Calculated properties

orthorhombic IrHf2NbO8 [Cmm2], +2.4% [100] uniaxial strain / PET-OMat-S (machine-learned potential) / volume per atom 12.4 A^3/atom
tetragonal Mn5CdSe [P4/mmm], under biaxial strain of -0.8% in the (001) plane / PET-OMat-S (machine-learned potential) / volume per atom 15.9 A^3/atom
rhombohedral In2NAs [R3m], under biaxial strain of -1.5% in the (11-20) plane / PET-MAD-S 1.6 (machine-learned potential) / volume per atom 21.1 A^3/atom
rhombohedral NaAuC2N2 [R-3], under biaxial strain of +1% in the (0001) plane / r2SCAN+D4 / volume per atom 17.1 A^3/atom
monoclinic HfZr2TiO8 [Pm], under biaxial strain of -1.5% in the (010) plane / DFT (PBE) / volume per atom 11.3 A^3/atom
monoclinic ordered Hf0.25Ti0.75Si [Pm] / DFT (PBEsol) / volume per atom 15.1 A^3/atom
Ca2OsH6 [Fm-3m], +1% biaxial strain in the (110) plane / DFT (PBEsol) / volume per atom 10.3 A^3/atom
GeCSi6 [Pm], -1.5% biaxial strain in the (001) plane / DFT (PBE) / volume per atom 17.6 A^3/atom
tetragonal KInTe2 [I4/mcm], under biaxial strain of +3% in the (110) plane / PET-MAD-S 1.6 (machine-learned potential) / volume per atom 36.5 A^3/atom [measured: unstrained KInTe2 (I4/mcm): volume 33.78 Å³/atom (296 K, diffraction)]
scheelite-type YAsO4 [I41/a] / DFT (PBEsol) / volume per atom 11.6 A^3/atom [measured: YAsO4 (I41/amd): volume 12.40 Å³/atom (diffraction)]
orthorhombic Al2InN3 [Cmc2_1], under biaxial strain of -1.5% in the (001) plane / DFT (PBE) / volume per atom 11.9 A^3/atom
hcp technetium, external pressure of 20 GPa / SCAN / volume per atom 13.4 A^3/atom [measured: Tc (P63/mmc) at ambient pressure: volume 14.30 Å³/atom (diffraction)]